DFT results

With PBEsol, we obtain for Zr3NbN4 (space group Pm-3m) (on the lattice of Ti3NbN4) a total EPC strength λ of 0.862 and a mean free path l_e of conduction electrons at 300 K of 6.688 nm.
Calculations on AlPdLi2 (space group F-43m) with LDA (remark: without LO-TO splitting) yield a maximum zone-center phonon frequency (no LO-TO splitting) of 448 cm-1.
Experiment gives Sc (P63/mmc) a shear modulus of 29.7 GPa (α), a Young's modulus of 74.4 GPa (CRC handbook value), a C11 of 99.3 GPa (295 K, measured values compiled by Hearmon) and a C12 of 45.7 GPa (hcp, single crystal, 298 K). Calculations on α-scandium with PBEsol yield a DOS near E_F (about ±0.2 eV) of 1.913 states/eV per atom, a mean Fermi speed of 2.451 10⁵ m/s, a polycrystalline shear modulus in the Voigt-Reuss-Hill approximation of 34.38 GPa, an E_VRH of 86.00 GPa, a C11 of 106.9 GPa and a C12 of 39.10 GPa.
Calculations on boron nitride (BN) (space group Fmm2) with PBE+rVV10L yield an energy difference ΔE with respect to the zincblende phase of -14.40 meV/atom.
With r2SCAN, we obtain for TiAl (space group P-6m2) (3 + 3 superlattice) a volume of 16.6 Å^3/atom.
With PBE, we obtain for AlScN2 (space group P4/mmm) (-0.5% uniaxial strain parallel to [110]) a m_h* (harmonic average over directions) of 0.285 m_0, a strain energy per atom of 0.285 meV/atom and a uniaxial stress σ (positive in tension) of -1.667 GPa.
With PBE, we obtain for Ba2ZnN2 (space group I4/mmm) an average electron effective mass of 0.78 m_0.
Experiment gives unstrained ScSb (Fm-3m) a volume of 25.14 Å³/atom (diffraction). Calculations on rock-salt scandium antimonide (space group Fm-3m) ((110)-plane biaxial strain: +0.5%) with MACE-MPA-0 (machine-learned potential) yield a volume of 25.7 Å^3/atom.
Calculations on VTaN (space group P4/nmm) with PET-OMAD-S (machine-learned potential) yield a lowest q = 0 optical phonon frequency ν_opt (minus sign if imaginary) of 104.1 cm-1.
Calculations on AlBNAs (space group R3m) with PBEsol yield a volume of 12.4 Å^3/atom.
In the lab, unstrained ZnF2 (tetragonal, P42/mnm) shows a = 4.703, c = 3.133 Å and a density of 4.9 g/cm³. With PBEsol, we obtain for rutile zinc fluoride (space group P4_2/mnm) ((001)-plane biaxial strain: +3%) a unit-cell parameter a of 4.863 angstrom, a unit-cell parameter c of 3.058 angstrom, a density of 4.748 g/cm^3, a mean distance to the closest neighbouring atom of 2.035 angstrom, a shortest F nearest-neighbour distance of 2.035 angstrom and a longest F bond length in the first coordination shell of 2.095 angstrom.
With PBEsol, we obtain for ZrSiC2 (space group P3m1) (remark: doubtful) a m_h* (harmonic average over directions) of 0.346 m_0.